Fe5NiSnGe in Amm2, #38 was studied in PBE, where its formation enthalpy equals -0.02 eV atom⁻¹.

BiTaC2 in P3m1, #156 was studied in LDA (remark: doubtful: it includes the strain energy of another functional's geometry), where its formation enthalpy equals 0.81 eV atom⁻¹.

Within PET-MAD-S 1.6 (machine-learned potential), InGaAlN3 in P3m1, #156 is found to have a formation enthalpy of -0.73 eV atom⁻¹.

Al3V3P8 in R3, #146 was studied in PBEsol, where its formation enthalpy equals -0.05 eV atom⁻¹.

CuPt-ordered In0.5Ga0.5Sb was studied in PBE+D4 (remark: doubtful: it includes the strain energy of another functional's geometry), where its formation enthalpy equals -0.04 eV atom⁻¹.

In the lab, RuZr (Pm-3m) shows a formation enthalpy of -137 kJ/mol (calorimetry). Within PBEsol, CsCl-type RuZr is found to have a formation enthalpy of -0.64 eV atom⁻¹.

Within r2SCAN, AuCu2Sn in P-6m2, #187 (remark: doubtful: it includes the strain energy of another functional's geometry) is found to have a formation enthalpy of 0.10 eV atom⁻¹.

ZrTa2Nb2N5 in R3m, #160 was studied in PET-OMat-S (machine-learned potential), where its formation enthalpy equals -1.10 eV atom⁻¹.

Within PET-MAD-S 1.6 (machine-learned potential), Li2AgPd in Fm-3m, #225 is found to have a formation enthalpy of -0.32 eV atom⁻¹.

Within r2SCAN, Hf2TiN3 in C2/m, #12 (C2/m ordered phase) (remark: doubtful: it includes the strain energy of another functional's geometry) is found to have a formation enthalpy of -1.97 eV atom⁻¹.

HfMoVC2 in R3m, #160 was studied in PBEsol, where its formation enthalpy equals -0.51 eV atom⁻¹.

Within SevenNet-l3i5+D3(BJ) (machine-learned potential), ordered Mg0.8Zn0.2O in R-3m, #166 is found to have a formation enthalpy of -2.54 eV atom⁻¹.